First-principles data

## MnBiSe2I [C2/m], Si substituting for Bi, 16.7% Si
DFT-HSE06 results
remark: not the ground state; doubtful
calculated widest gap near the Fermi level: 1.445 eV
calculated gap between filled and empty levels: 1.445 eV

## Ag2CdGeS4 [Pmn21]
DD-RSH-CAM results
calculated widest gap near the Fermi level: 2.214 eV
calculated gap between filled and empty levels: 2.214 eV
experiment: Ag2CdGeS4 (orthorhombic, Pna2_1, Pna21): band gap = 2.32 eV

## orthorhombic MgSiN₂ [No. 33], antimony atom occupying a magnesium lattice site (Sb_Mg), 1 in 8
DFT-PBEsol results
calculated widest gap near the Fermi level: 0.948 eV
calculated gap between filled and empty levels: 0.151 eV
experiment: undoped MgSiN2 (Pna21): band gap = 5.6 eV (X-ray emission and absorption)

## ZrTi₂Sn₂S₁₀ [No. 156]
HLE16 results
calculated widest gap near the Fermi level: 0.561 eV
calculated gap between filled and empty levels: 0.561 eV

## LiCaSb [No. 62]
DFT-HSE06 results
calculated widest gap near the Fermi level: 1.214 eV
calculated gap between filled and empty levels: 1.214 eV

## K4Hf5O12 [P-3m1], neutral O vacancy (3-fold site), 42-atom cell
DFT-r2SCAN results
calculated widest gap near the Fermi level: 1.725 eV
calculated gap between filled and empty levels: 1.400 eV

## elpasolite-type K₂LiFeF₆, neutral lithium vacancy (V_Li), 40-atom cell
LDA+U results
calculated widest gap near the Fermi level: 2.110 eV
calculated gap between filled and empty levels: 0.000 eV

## In₂Ga₂SeTe₃ [No. 156], cadmium atom occupying an indium lattice site (Cd_In) (site 1 of 2), 1 in 8
HSE06+D3(BJ) results
calculated widest gap near the Fermi level: 0.623 eV
calculated gap between filled and empty levels: 0.000 eV

## BaGeOsO6 [P312], neutral Ba interstitial, 27-atom cell
DFT-r2SCAN results
calculated widest gap near the Fermi level: 0.911 eV
calculated gap between filled and empty levels: 0.000 eV

## Bi₂Sb₄S₂Te₇ [No. 156], selenium atom occupying a tellurium lattice site (Se_Te) (site 5 of 7), 1 in 21
r²SCAN+D3(BJ) results
calculated widest gap near the Fermi level: 0.289 eV
calculated gap between filled and empty levels: 0.289 eV

## γ-GaSe
HSE06+D3(BJ) results
calculated widest gap near the Fermi level: 1.855 eV
calculated gap between filled and empty levels: 1.855 eV
experiment: band gap = 2.0 eV

## In₄P₃As [No. 24], sulfur atom occupying an arsenic lattice site (S_As), 1 in 4
GAM results
calculated widest gap near the Fermi level: 0.657 eV
calculated gap between filled and empty levels: 0.000 eV

## Cd₄Hg₂SSe₅ [No. 146], aluminum atom occupying a mercury lattice site (Al_Hg) (site 1 of 2), 1 in 4
DFT-HSE06 results
calculated widest gap near the Fermi level: 0.724 eV
calculated gap between filled and empty levels: 0.000 eV

## MgZnSn₃O₈ [No. 8], neutral oxygen vacancy (V_O) (site 1 of 6), 26-atom cell
DFT-r2SCAN results
calculated widest gap near the Fermi level: 1.878 eV
calculated gap between filled and empty levels: 1.878 eV

## MgGeP₂O₈ [No. 12]
DFT-HSE06 results
calculated widest gap near the Fermi level: 5.536 eV
calculated gap between filled and empty levels: 5.536 eV

## CaYO₂Cl [No. 12], iodine atom occupying a chlorine lattice site (I_Cl), 1 in 6
DFT-PBEsol results
calculated widest gap near the Fermi level: 4.064 eV
calculated gap between filled and empty levels: 4.064 eV

## Cs₂UO₂Cl₄ [No. 12], neutral chlorine vacancy (V_Cl), 36-atom cell
r²SCAN50 results
remark: doubtful: the run may have ended in a false, metastable or unconverged electronic or spin state
calculated widest gap near the Fermi level: 3.873 eV
calculated gap between filled and empty levels: 3.873 eV
largest spin moment on one atom: 0.732 μB

## half-Heusler ZrNiGe [F-43m]
DFT-PBEsol results
calculated widest gap near the Fermi level: 0.722 eV
calculated gap between filled and empty levels: 0.722 eV

## Ga2Al3AsSb4 [P1], Zn substituting for Al (site 2 of 3), 1 in 12
DFT-HSE06 results
calculated widest gap near the Fermi level: 1.030 eV
calculated gap between filled and empty levels: 0.000 eV

## Mg₂AgInSe₄ [No. 8], copper atom occupying a silver lattice site (Cu_Ag), 1 in 4
DSH results
calculated widest gap near the Fermi level: 1.707 eV
calculated gap between filled and empty levels: 1.707 eV

## Li₃BiO₄ [No. 13]
DFT-r2SCAN results
calculated widest gap near the Fermi level: 2.685 eV
calculated gap between filled and empty levels: 2.145 eV

## MgAl2O4 [Cmcm], Mo substituting for Al, 1 in 12
SCAN+rVV10 results
calculated widest gap near the Fermi level: 2.059 eV
calculated gap between filled and empty levels: 2.059 eV

## BiSF [No. 186], neutral fluorine vacancy (V_F), 24-atom cell
DFT-HSE06 results
remark: doubtful: the moment doesn't fit the electron count, so bands are partly filled on this k-mesh
calculated widest gap near the Fermi level: 0.937 eV
calculated gap between filled and empty levels: 0.000 eV
net spin moment of the cell: 0.750 μB
largest spin moment on one atom: 0.116 μB

## Sc₂I₃ [No. 12], titanium atom occupying a scandium lattice site (Ti_Sc) (4-fold site), 25% Ti
HSE06+D3(BJ) results
calculated widest gap near the Fermi level: 0.854 eV
calculated gap between filled and empty levels: 0.854 eV
net spin moment of the cell: 1 μB
largest spin moment on one atom: 1.048 μB

## GaAl₂B₂As₅ [No. 160], tin atom occupying a gallium lattice site (Sn_Ga), 1 in 4
DFT-r2SCAN results
calculated widest gap near the Fermi level: 0.654 eV
calculated gap between filled and empty levels: 0.000 eV

## Ge₇Si₉ [No. 8], neutral silicon vacancy (V_Si) (site 7 of 9), 48-atom cell
TASK results
calculated widest gap near the Fermi level: 0.220 eV
calculated gap between filled and empty levels: 0.000 eV

## cubic SrTiO₃ [No. 221]
M06-SX results
calculated widest gap near the Fermi level: 3.871 eV
calculated gap between filled and empty levels: 3.871 eV
experiment: band gap = 3.18 eV (cubic perovskite)

## HgInPSe [R3m], Ga substituting for In, 25% Ga
PBE0 results
remark: doubtful: differences from other cells or methods may come from unequal k-meshes, smearings or other settings
calculated widest gap near the Fermi level: 1.307 eV
calculated gap between filled and empty levels: 1.307 eV

## GaAl₂PAs₂ [No. 156]
DFT-HSE06 results
calculated widest gap near the Fermi level: 1.925 eV
calculated gap between filled and empty levels: 1.925 eV

## AgZn₂AlO₄ [No. 121], chlorine atom occupying an oxygen lattice site (Cl_O), 1 in 20
PBEsol+D3(BJ) results
calculated widest gap near the Fermi level: 0.256 eV
calculated gap between filled and empty levels: 0.000 eV

## NbTeBr₃ [No. 13], neutral niobium vacancy (V_Nb), 40-atom cell
HSE06+D3(BJ) results
calculated widest gap near the Fermi level: 0.963 eV
calculated gap between filled and empty levels: 0.963 eV
net spin moment of the cell: 1 μB
largest spin moment on one atom: 0.411 μB

## Sr₂AlBiO₆ [No. 14], neutral bismuth vacancy (V_Bi), 40-atom cell
r²SCAN+D3(BJ)-ATM results
remark: doubtful
calculated widest gap near the Fermi level: 0.654 eV